Computed values

Formula & Symmetry & Functional & Remark & Static relative permittivity & measured \\
\hline
TiGeO$_{4}$ & Cmmm, #65 & DFT-PBEsol & doubtful & 66.5 & - \\
CsKH$_{6}$SnO$_{6}$ & R3, #146 & DFT-PBE & - & 7.6 & - \\
rock-salt sodium bromide & - & DFT-PBE & - & 7.1 & static permittivity = 6.4 (NaCl type, infrared reflectivity oscillator fit) \\
Ga$_{6}$PN$_{5}$ & P31m, #157 & DFT-PBE & doubtful & 12.4 & - \\
Cd$_{5}$ZnS$_{6}$ & P31m, #157 & DFT-PBE & doubtful & 10.0 & - \\
B1 lithium fluoride & - & r²SCAN+D3(BJ)-ATM & - & 8.1 & static permittivity = 8.9 (table mostly at 300 K) \\
Al$_{2}$GaB$_{5}$N$_{8}$ & Pm, #6 & DFT-PBEsol & - & 9.4 & - \\
Zn$_{4}$SeS$_{3}$ & P-43m, #215 & DFT (LDA) & - & 9.1 & - \\
A-type Lu2O3 & P-3m1 & DFT-PBEsol & - & 20.6 & Lu2O3 (cubic, Ia-3): static permittivity = 12.5 (bulk value) \\
GaInCdSe$_{4}$ & I-4, #82 & DFT-PBE & doubtful & 11.3 & - \\
rhombohedral antimony triiodide & - & PBE+D3(BJ) & - & 16.1 & static permittivity = 9.1 (293 K, at 375 MHz) \\
Mg$_{6}$Se$_{2}$STe$_{3}$ & P-62m, #189 & DFT-PBE & doubtful & 19.8 & - \\
Cu$_{3}$AgO$_{2}$ & R-3m, #166 & DFT-PBEsol & doubtful & 11.1 & - \\
Sn$_{2}$SiGeO$_{8}$ & Immm, #71 & DFT-PBEsol & - & 13.4 & - \\
alpha-quartz GeO2 & P3221 & DFT-PBEsol & - & 6.4 & GeO2 (P42/mnm): static permittivity = 14.5 (single crystal, in the basal plane, infrared reflectance) \\
NaRbS$_{3}$ & Cmc2$_{1}$, #36 & DFT-PBEsol & - & 7.5 & - \\
Al2InGa3AsN5 & P3 & DFT-PBEsol & - & 12.6 & - \\
scheelite-type BaWO4 & I41/a & DFT-PBEsol & - & 9.4 & static permittivity = 8 (ceramic, microwave frequency) \\
InScN$_{2}$ & R-3m, #166 & DFT-PBEsol & - & 41.4 & - \\
SnGe2N4 & Pm & DFT-PBEsol & doubtful & 12.9 & - \\
chalcopyrite MgSiAs2 & I-42d & DFT-PBEsol & doubtful & 12.5 & - \\
TiZrHfSiO$_{8}$ & I-4m2, #119 & DFT-PBE & - & 18.6 & - \\
Pb2MoWO8 & I-4 & DFT-PBEsol & - & 23.9 & - \\
BiSbBr$_{6}$ & R3, #146 & PBE+D3(BJ) & - & 13.5 & - \\